optB86b-vdW predicts that RuCoH3 [Cmcm] (remark: doubtful: it includes the strain energy of another functional's geometry) has an enthalpy of formation of 0.24 eV/atom. DFT-PBE predicts that NiCu [Cmmm] (remark: doubtful: it includes the strain energy of another functional's geometry) has an enthalpy of formation of 0.09 eV/atom. DFT (LDA) gives ScSbSeTe2 [R3m] an enthalpy of formation of -0.80 eV/atom. MACE-MPA-0 (machine-learned potential) predicts that SiGe7 [P-43m] has an enthalpy of formation of 0.00 eV/atom. PBEsol+D3(BJ) gives Cs2PbSnI6 [P4/m] (remark: doubtful: it includes the strain energy of another functional's geometry) an enthalpy of formation of -1.31 eV/atom. DFT-PBE gives LiSbSe2 [Cm] (remark: doubtful: it includes the strain energy of another functional's geometry) an enthalpy of formation of -0.58 eV/atom. DFT (LDA) gives TaNb2WO8 [Cmm2] an enthalpy of formation of -2.73 eV/atom. DFT-PBE predicts that Y3Co6Sn5 [Immm] has an enthalpy of formation of -0.35 eV/atom. PBE+D3(BJ) gives In2PAs [Pm] (Pm chemical order, 44% hetero-pairs) (remark: doubtful: it includes the strain energy of another functional's geometry) an enthalpy of formation of -0.16 eV/atom. MACE-MPA-0 (machine-learned potential) gives KNbO3 [Amm2] (started as Amm2) an enthalpy of formation of -2.60 eV/atom. Measurements on it find a formation enthalpy of -1336 kJ/mol (orthorhombic perovskite, powder, 298 K, oxide melt solution calorimetry with thermochemical cycle). PET-OMat-S+D3(BJ) (machine-learned potential) gives LuAgSeTe [R3m] an enthalpy of formation of -0.97 eV/atom. DFT-r2SCAN gives HfZr4C2N3 [Cm] (remark: doubtful: it includes the strain energy of another functional's geometry) an enthalpy of formation of -1.65 eV/atom. AM05 gives Hf3TiSe8 [P-4m2] (remark: doubtful: it includes the strain energy of another functional's geometry) an enthalpy of formation of -0.93 eV/atom. PET-OMat-S (machine-learned potential) gives δ′-NbN [P63/mmc] an enthalpy of formation of -1.07 eV/atom. Measurements on NbN (phase not stated) find a formation enthalpy of -235.1 kJ/mol (298 K). PET-OMat-S (machine-learned potential) gives MnB2 [P6/mmm] (remark: not the ground state) an enthalpy of formation of -0.28 eV/atom. Experimentally, it has a formation enthalpy of -94.1 kJ/mol (hexagonal, 298.15 K). PBE+D3(BJ) predicts that TiSn2S6 [P-3m1] has an enthalpy of formation of -0.81 eV/atom. DFT-PBEsol predicts that Th2InH4 [I4/mcm] has an enthalpy of formation of -0.55 eV/atom. DFT-PBE predicts that Co4SiP8 [I4_1/a] has an enthalpy of formation of -0.24 eV/atom. DFT-r2SCAN predicts that In4Al2N3Sb3 [Cm] has an enthalpy of formation of -0.28 eV/atom. DFT-PBEsol gives TaWGeSi3 [Amm2] an enthalpy of formation of -0.38 eV/atom. DFT-PBE predicts that Na3ClI2 [P-3m1] has an enthalpy of formation of -1.50 eV/atom. SevenNet-0 (machine-learned potential) gives VFeNi6 [Cmmm] an enthalpy of formation of -0.13 eV/atom. MACE-MPA-0 (machine-learned potential) predicts that Cu4GaAl7 [R3m] has an enthalpy of formation of -0.17 eV/atom. PET-OMat-S+D3(BJ) (machine-learned potential) gives Sc5GaN6 [P4/mmm] an enthalpy of formation of -1.79 eV/atom. MACE-MPA-0+D3(BJ) (machine-learned potential) gives Li2NiH4 [I4/mmm] an enthalpy of formation of -0.33 eV/atom. DFT (LDA) predicts that CuInSn2P4 [I-4] (remark: doubtful: it includes the strain energy of another functional's geometry) has an enthalpy of formation of -0.12 eV/atom. MACE-MPA-0 (machine-learned potential) predicts that ZrTiS4 [Pmmn] has an enthalpy of formation of -1.28 eV/atom. RPBE predicts that CsCl-type CaPd has an enthalpy of formation of -0.65 eV/atom. DFT-r2SCAN gives Sc4AlInN6 [Pm] (remark: doubtful: it includes the strain energy of another functional's geometry) an enthalpy of formation of -1.60 eV/atom. revPBE gives NbAu7 [Im-3m] an enthalpy of formation of 0.18 eV/atom. r²SCAN+D3(BJ) gives LiCuH2 [P4/mmm] (remark: doubtful: it includes the strain energy of another functional's geometry) an enthalpy of formation of -0.15 eV/atom. MS2 predicts that Cd2PbSe3 [I-4m2] has an enthalpy of formation of -0.44 eV/atom.